Fe3Ga [Immm], +2% uniaxial strain along [010], other dimensions held | PBEsol+SOC | density of states within about 0.2 eV of the Fermi level: 0.660 states/eV per atom | largest spin moment on one atom: 2.374 μB | largest orbital moment on one atom, in size: 0.075 μB [lab value: unstrained Fe3Ga (Fm-3m): ordered moment 2.5 μB (for Fe)]
Al2In2N2PAs [Pmm2], +2% biaxial strain in the (100) plane, other dimensions held | TM | density of states within about 0.2 eV of the Fermi level: 0.231 states/eV per atom | energy relative to the unstrained cell: 9.079 meV/atom | mean in-plane stress, positive in tension: 4.029 GPa
InGa3Sb2As2 [R3m, #160] | mBEEF | density of states within about 0.2 eV of the Fermi level: 0.024 states/eV per atom
Ta2Se [P4/nmm], +0.8% uniaxial strain along [100] | rVV10 | density of states within about 0.2 eV of the Fermi level: 0.697 states/eV per atom | energy relative to the unstrained cell: 0.592 meV/atom | uniaxial stress, positive in tension: 1.272 GPa
tantalum diantimonide [I4/mmm, #139] | optB88-vdW (remark: doubtful: it relaxed to a cell whose proportions differ from the given one's by over 8%) | density of states within about 0.2 eV of the Fermi level: 0.654 states/eV per atom | mean Fermi velocity: 6.011 10⁵ m/s
barium titanium arsenide BaTiAs2 [P63/mmc, #194], (0001) in-plane biaxial strain of +3.6% | MS2 (remark: doubtful) | density of states within about 0.2 eV of the Fermi level: 0.270 states/eV per atom
gallium carbide Ga2C [P-3m1, #164] | DFT-HSE06 | density of states within about 0.2 eV of the Fermi level: 0.131 states/eV per atom
intermetallic PtAl3 [P-3m1, #164] | SG4 | density of states within about 0.2 eV of the Fermi level: 0.354 states/eV per atom | mean Fermi velocity: 7.152 10⁵ m/s | Drude plasma energy (mean over directions): 6.878 eV | Drude plasma energy (in the basal plane): 7.050 eV | resistivity times mean free path, ρλ (mean over directions): 9.762 10⁻¹⁶ Ω m² | resistivity times mean free path, ρλ (in the basal plane): 9.771 10⁻¹⁶ Ω m²
Ta2WRh [Fm-3m] | MS2 | density of states within about 0.2 eV of the Fermi level: 0.885 states/eV per atom | mean Fermi velocity: 3.773 10⁵ m/s
nickel zinc nitride Ni6Zn2N [Fm-3m, #225] | r2SCAN-L | density of states within about 0.2 eV of the Fermi level: 0.671 states/eV per atom
Ta5Ni2 [I4/mmm] | DFT-r2SCAN | density of states within about 0.2 eV of the Fermi level: 0.893 states/eV per atom
intermetallic MgSc3Mn2 [P4/mmm, #123], at the lattice parameters of MgSc3Ru2 | WC | density of states within about 0.2 eV of the Fermi level: 1.238 states/eV per atom | spin polarisation near the Fermi level: -60.08 % | largest spin moment on one atom: 1.968 μB
intermetallic LaAuSn [P63mc, #186], (0001) in-plane biaxial strain of -1% | DFT-r2SCAN (remark: doubtful: the average over energy may be far from the value at the Fermi level itself, and can even change the other way) | density of states within about 0.2 eV of the Fermi level: 0.332 states/eV per atom
LaN [P63/mmc], on the lattice of YN | SCAN+rVV10 | density of states within about 0.2 eV of the Fermi level: 0.208 states/eV per atom | mean Fermi velocity: 3.620 10⁵ m/s
intermetallic Zr3AgZn2 [P4/mmm, #123] | DFT-HSE06 | density of states within about 0.2 eV of the Fermi level: 0.489 states/eV per atom | shear modulus (Hill average): 39.97 GPa | Young's modulus (Hill average): 107.0 GPa | elastic constant C11: 136.1 GPa | elastic constant C12: 95.38 GPa | elastic constant C13: 98.13 GPa
Rh3Zn2Sb [P-3m1] | DFT-HSE06 | density of states within about 0.2 eV of the Fermi level: 0.327 states/eV per atom | shear modulus (Hill average): 65.53 GPa | Young's modulus (Hill average): 176.3 GPa | elastic constant C11: 289.9 GPa | elastic constant C12: 140.7 GPa | elastic constant C13: 136.9 GPa